Task: estimate the HSE06 result for CuInO2 (copper indium oxide) (P63/mmc) (using the CuGaO2 cell parameters).
Answer: calculated direct gap E_g,dir 3.506 eV

Task: estimate the GW (G0W0@PBE) result for rock-salt SrS (Fm-3m) (at 4 GPa).
Answer: calculated direct gap E_g,dir 4.193 eV
As measured, SrS (NaCl type, Fm-3m) at ambient pressure has a smallest direct gap of 4.83 eV (single crystal, 2 K, direct gap at X point).

Task: estimate the LDA result for CaCl2 (Fm-3m).
Answer: calculated direct gap E_g,dir 4.468 eV
As measured, CaCl2 (Pnnm) has a band gap of 10.5 eV (single crystal, XPS and quantum yield).

Task: estimate the LDA result for B2AsSb (R3m) (uniaxially strained by +1.5% along [0001]).
Answer: calculated direct gap E_g,dir 1.758 eV

Task: estimate the r2SCAN result for B2NP (P3m1) (+2.4% uniaxial strain along [1-100]).
Answer: calculated direct gap E_g,dir 0.786 eV

Task: estimate the HSE06@PBE result for Ga2S3 (C2/m).
Answer: calculated direct gap E_g,dir 1.500 eV
Experiment gives Ga2S3 (Cc) a band gap of 3.2 eV.

Q: What does PW91 give for rock-salt BaSe (Fm-3m) (at 1 GPa)?
A: The calculated direct gap E_g,dir is 2.179 eV.
In the lab, BaSe (NaCl type, Fm-3m) at ambient pressure shows a smallest direct gap of 3.66 eV (single crystal, 2 K, direct gap at X point).

Q: What does r2SCAN+rVV10 give for Ba2NH (barium nitride hydride) (R-3m) (biaxially strained by -0.5% in the (0001) plane)?
A: The calculated direct gap E_g,dir is 1.543 eV.

Task: estimate the LDA result for iron pyrite (FeS2).
Answer: calculated direct gap E_g,dir 0.289 eV

Q: What does HSE06 give for GaAl2N3 (P3m1) (-3% equibiaxial strain in (0001), other strain components zero)?
A: The calculated direct gap E_g,dir is 4.643 eV.
Measurements on GaAl2N3 (alloy, P63mc) find a band gap of 4.87 eV (film, optical transmittance and reflectance).

Task: estimate the GW (G0W0@LDA) result for rock-salt rubidium chloride (Fm-3m) (at 1 GPa).
Answer: calculated direct gap E_g,dir 7.979 eV
When RbCl (NaCl type, Fm-3m) at ambient pressure is measured, the band gap is 8.2 eV.

Q: What does PBEsol give for cubic boron arsenide (F-43m) (at 7.5 GPa)?
A: The calculated direct gap E_g,dir is 3.322 eV.
In the lab, BAs (F-43m) at ambient pressure shows a smallest direct gap of 4.12 eV (298 K, ellipsometry).

Q: What does PBEsol give for antifluorite lithium telluride (Fm-3m) (at 4.5 GPa)?
A: The calculated direct gap E_g,dir is 3.651 eV.

Task: estimate the RPBE result for BeZnSeTe (R3m) (+3% strain along [0001], no Poisson relaxation).
Answer: calculated direct gap E_g,dir 1.528 eV

Task: estimate the PBE0@PBE result for wurtzite cadmium sulphide (P63mc) (biaxially strained by +1% in the (0001) plane).
Answer: calculated direct gap E_g,dir 2.811 eV
In the lab, unstrained CdS (P63mc) shows a band gap of 2.42 eV (bulk).

Q: What does PBE+D3 give for calcite calcium carbonate?
A: The calculated direct gap E_g,dir is 5.199 eV.

Task: estimate the PBE result for InYAl2N4 (I-4).
Answer: calculated direct gap E_g,dir 2.248 eV

Q: What does PBE0@PBE give for zinc-blende ZnSe (F-43m)?
A: The calculated direct gap E_g,dir is 3.126 eV.
Experiment gives it a band gap of 2.82 eV.

Task: estimate the PBE result for CaAl2Si2-type BaMg2As2 (remark: doubtful: the cell isn't fully relaxed).
Answer: calculated direct gap E_g,dir 1.359 eV

Q: What does PBE0@PBE give for MgGeN2 (magnesium germanium nitride) (R-3m)?
A: The calculated direct gap E_g,dir is 4.845 eV.
Experimentally, MgGeN2 (Pna21) has a band gap of 4.28 eV (film, optical transmittance).

Q: What does mBJ give for rutile stannic oxide (P42/mnm)?
A: The calculated direct gap E_g,dir is 2.877 eV.
In the lab, SnO2 (P42/mnm) shows a band gap of 3.5 eV (approximate).

Q: What does HSE06@PBE give for rutile germania (P42/mnm) (biaxially strained by +1% in the (001) plane)?
A: The calculated direct gap E_g,dir is 3.306 eV.
Measurements on unstrained GeO2 (rutile, P42/mnm) find an optical gap of 5.35 eV (direct-allowed transition).

Q: What does PBEsol give for ZnO (zinc(II) oxide) (F-43m) (biaxially strained by -0.75% in the (001) plane)?
A: The calculated direct gap E_g,dir is 0.566 eV.
As measured, unstrained ZnO (zinc blende, F-43m) has a band gap of 3.27 eV.

Task: estimate the PBE result for elpasolite cesium sodium yttrium fluoride (Fm-3m).
Answer: calculated direct gap E_g,dir 6.888 eV

Q: What does SCAN give for NaYS2 (R-3m) (at 2 GPa)?
A: The calculated direct gap E_g,dir is 3.492 eV.

Task: estimate the B3LYP result for zinc-blende cuprous bromide (at 2 GPa).
Answer: calculated direct gap E_g,dir 1.941 eV
Measurements on CuBr (F-43m) at ambient pressure find a band gap of 3.08 eV (direct).

Q: What does HSE06 give for InAlSb2 (P-4m2)?
A: The calculated direct gap E_g,dir is 1.145 eV.

Q: What does PBE0@PBE give for KNa2Sb (Fm-3m) (at 6 GPa)?
A: The calculated direct gap E_g,dir is 3.127 eV.
When KNa2Sb (cubic, Fm-3m) is measured, the band gap is 1.0 eV (p-type photocathode).

Task: estimate the GW (G0W0@PBEsol) result for B3 aluminum arsenide.
Answer: calculated direct gap E_g,dir 2.902 eV
As measured, AlAs (F-43m) has a smallest direct gap of 3.1 eV (300 K, at Gamma).

Task: estimate the mBJ result for zinc-blende beryllium telluride (+2% strain along [111], no Poisson relaxation).
Answer: calculated direct gap E_g,dir 3.969 eV
As measured, unstrained BeTe (F-43m) has a smallest direct gap of 4.1 eV (298 K).

Q: What does PBEsol give for Pb2SnS3 (I4/mmm) (using the Pb2SnSe3 cell parameters) (remark: doubtful: the gap is so narrow that the bands may be crossed or inverted)?
A: The calculated direct gap E_g,dir is 0.137 eV.

Task: estimate the HSE06@PBE result for BeCdSSe (P3m1) (biaxially strained by -1.2% in the (0001) plane).
Answer: calculated direct gap E_g,dir 1.812 eV